DFT results

## 1T-HfS2 [P-3m1], -4.5% uniaxial strain along [11-20]
PET-OMat-S+D3(BJ) (machine-learned potential) results
mean lattice thermal conductivity at 300 K: 12.29 W/(m K)
lattice thermal conductivity across the c axis at 300 K: 16.82 W/(m K)
lattice thermal conductivity along the c axis at 300 K: 3.233 W/(m K)
mean lattice thermal conductivity at 300 K with a single isotope of each element: 12.38 W/(m K)

## Zn3Zr4Hf [#123]
r2SCAN-L results
remark: doubtful: it relaxed to a cell whose proportions differ from the given one's by over 8%
density of states within about 0.2 eV of the Fermi level: 0.760 states/eV per atom

## NiIr5 [#123], +2% (110) biaxial strain, out-of-plane dimension fixed
DFT-PBEsol results
lowest optical phonon at the zone centre (negative if imaginary): 70.00 cm⁻¹

## Rh2Mo5Ta [#115]
OFR2 results
remark: doubtful
density of states within about 0.2 eV of the Fermi level: 1.160 states/eV per atom

## Cr4TaTi [#216], (110) biaxial strain, ε = +2%
DFT-PBEsol results
remark: without LO-TO splitting
highest zone-center phonon frequency: 412 cm-1

## Zn4MgS4Se [#160], (0001) biaxial strain, ε = +3%
DFT-r2SCAN results
static dielectric constant: 8.9

## strontium fluorotitanate (SrTiF6) [#225]
DFT-HSE06 results
formation energy: -3.84 eV/atom

## Mo6NbHf [#123]
DFT-HSE06 results
calculated band gap: 0.00 eV

## In3Ga2As5 [R3m], +3% biaxial strain in the (0001) plane
DFT-r2SCAN results
remark: without LO-TO splitting
highest zone-center phonon frequency: 256 cm-1
experiment: unstrained In0.6Ga0.4As (alloy, F-43m): highest zone-centre phonon 255 cm⁻¹ (far-infrared reflectivity)

## Ir3Rh3V2 [#187]
DFT-r2SCAN results
volume: 13.6 Å³/atom

## B2PSb [#160], (0001) biaxial strain, ε = +3%
PET-OMat-S (machine-learned potential) results
energy relative to the unstrained cell: 23.14 meV/atom
mean in-plane stress, positive in tension: 7.956 GPa

## RhBaO2 [#63]
PBEsol+DMFT results
largest lasting moment of a d shell in the paramagnet: 0.286 μB
largest instantaneous moment of a d shell: 1.228 μB
mass enhancement of the quasiparticles: 1.520